Computed values

* ordered In0.5Ga0.5P [P3m1], -3% uniaxial strain along [1-100], other dimensions held: HSE06@PBE calculated band gap 1.3 eV; vs lab value: unstrained In0.5Ga0.5P (phase not stated): band gap = 1.86 eV (lattice-matched to GaAs; varies with ordering)
* Hf3C2 [P6_3/mmc], at 6 GPa: rSCAN calculated band gap 0.0 eV
* matlockite-type BaFI [P4/nmm], -1.5% uniaxial strain along [110]: PBEsol (remark: doubtful: it relaxed to a cell whose proportions differ from the given one's by over 8%) calculated band gap 3.7 eV
* CdPbSTe [P3m1]: r²SCAN calculated band gap 0.9 eV
* 1T-HfS2, -1.5% biaxial strain in the (0001) plane, other dimensions held: PBE0 calculated band gap 2.2 eV; vs lab value: unstrained HfS2 (P-3m1): band gap = 2.02 eV (300 K, transmittance and thermoreflectance)
* SnSi6C7 [R3m], +2.25% shear strain between [0001] and [1-100]: PBE calculated band gap 0.7 eV
* ordered In0.4Ga0.6N [R3m]: LDA calculated band gap 0.2 eV; vs lab value: In0.4Ga0.6N (alloy, P63mc): band gap = 2.05 eV (film, optical transmission)
* BaSrHf2O6 [Imm2], at 5 GPa: PBEsol calculated band gap 3.9 eV
* CuS [P4_2/mmc]: PBEsol+D3(BJ) calculated band gap 0.0 eV
* Ca3NP [Pm-3m]: HSE06@PBE calculated band gap 1.9 eV
* CuZr [Cm], +0.5% biaxial strain in the (001) plane: r²SCAN calculated band gap 0.0 eV
* perovskite-type RbTaO3: GW (G0W0@PBE) calculated band gap 3.0 eV
* Ca4BiAs [I4mm], at 0.5 GPa: PBEsol calculated band gap 0.0 eV
* CdZnSSe [P3m1]: RPBE+U calculated band gap 0.8 eV; vs lab value: Cd0.5Zn0.5S0.5Se0.5 (wurtzite, P63mc): band gap = 2.43 eV (film, 300 K, optical transmission)
* In2GaAlS6 [R3], R3 order with 50% unlike pairs: HSE06@PBE calculated band gap 1.8 eV
* ordered Ge0.5Si0.5O2 [Cmmm], on the lattice of SnSiO4: GW (G0W0@PBEsol) calculated band gap 3.0 eV
* Sc3InGa2N6 [P3m1], -1.2% biaxial strain in the (0001) plane: PBEsol calculated band gap 1.0 eV
* ZrSSe [P63mc]: r²SCAN+rVV10 calculated band gap 0.0 eV; vs lab value: ZrSSe (P-3m1): band gap = 1.46 eV (single crystal, n-type, approximate)
* CSi7 [Cm]: WC calculated band gap 0.0 eV
* TaPtGe [P4/nmm]: LAK calculated band gap 0.0 eV
* In5GaN6 [R3]: r²SCAN calculated band gap 0.3 eV
* Ba2TiReO6 [Fm-3m]: PBEsol calculated band gap 0.0 eV
* half-Heusler ZrCoBi, +1.5% uniaxial strain along [110], other dimensions held: GW (G0W0@PBE) calculated band gap 1.2 eV
* Si [C2/m], +0.8% biaxial strain in the (001) plane: r²SCAN calculated band gap 0.4 eV; vs lab value: unstrained Si (cubic, Fd-3m): band gap = 1.12 eV (298 K)